Computed values

With DFT-PBEsol, we obtain for TiO2 [P3221] (+2.4% biaxial strain in the (11-20) plane) a lattice parameter along the a axis of 5.772 Å, a unit-cell edge length c of 6.424 Å, a calculated density of 2.209 g/cc, an average nearest-neighbor distance of 1.814 Å, a shortest Ti–X distance (X in the first shell) of 1.809 Å and a first-shell Ti bond distance (max.) of 1.821 Å. In the lab, unstrained TiO2 (rutile, P42/mnm) shows a density of 4.2 g/cm³. Calculations on Sr2PbTiO6 [P4mm] (+1% uniaxial strain along [100]) with DFT-PBEsol yield a cell volume per atom of 14.0 A^3/atom. With LAK, we obtain for Bi2FeAlO6 [P4/mmm, #123] (remark: doubtful) a total magnetic moment per atom of 0.48 Bohr magnetons per atom. With DFT-r2SCAN, we obtain for gallium(III) nitride (+1.2% biaxial strain in the (0001) plane) a cell volume per atom of 11.6 A^3/atom. In experiments on unstrained GaN (P63mc), the volume is 11.52 Å³/atom (diffraction). With PW91, we obtain for ordered Hf0.5Ti0.5N [P-3m1, #164] (on the lattice of HfMoN2) a N(E_F) of 0.562 states/eV per atom and a mean Fermi velocity ⟨v_F⟩ of 4.044 10⁵ m/s. Calculations on a 2D sheet of ordered SnS1.5Se0.5 with DFT-r2SCAN yield an electron band mass of 0.36 m₀. With rigid-ion Morse (force field), we obtain for ordered Ge0.5Si0.5O2 [Cmmm, #65] (+1.6% biaxial strain in the (001) plane) a strain energy of 6.237 meV atom⁻¹ and an avg. in-plane stress (+ = tension) of 6.741 GPa. With TPSS, we obtain for PdAuBi8 [C222, #21] (-1% biaxial strain in the (100) plane) a N(E) within ~0.2 eV of E_F of 0.588 states/eV per atom.